Cs2PtS2 (Immm)
functional: DFT (PBEsol)
remark: without LO-TO splitting
highest zone-center phonon frequency: 346 cm⁻¹

orthorhombic TaLaO$_{4}$, -3.6% biaxial strain in the (010) plane, other dimensions held
functional: HSE06+BSE
remark: doubtful
binding energy of the lowest direct exciton: 0.396 eV
refractive index at 589 nm with excitons: 2.256

tetragonal Au$_{2}$VNb (P4/mmm), -1.5% biaxial strain in the (110) plane
functional: HSE03
lowest optical phonon at the zone centre (negative if imaginary): 77.55 cm⁻¹

tetragonal Bi$_{4}$Pd$_{4}$Zr$_{3}$ (I$\bar{4}$2m)
functional: evGW@r²SCAN
calculated band gap: 0.68 eV

PdAuAgSn (I-4m2)
functional: MS2
remark: doubtful: it includes the strain energy of another functional's geometry
formation energy: -0.26 eV per atom

NaCl-type CdSe, at 0.5 GPa
functional: SCAN
volume: 22.7 Å³ per atom
experiment: CdSe (P63mc) at ambient pressure: volume = 28.05 Å³/atom (diffraction)

In2CCl2 (P-3m1)
functional: DFT (r2SCAN)
volume: 20.3 Å³ per atom

Cu2CoCrO4 (C2/m)
functional: DFT (PBEsol)
remark: doubtful
mean electron effective mass: 0.83 electron masses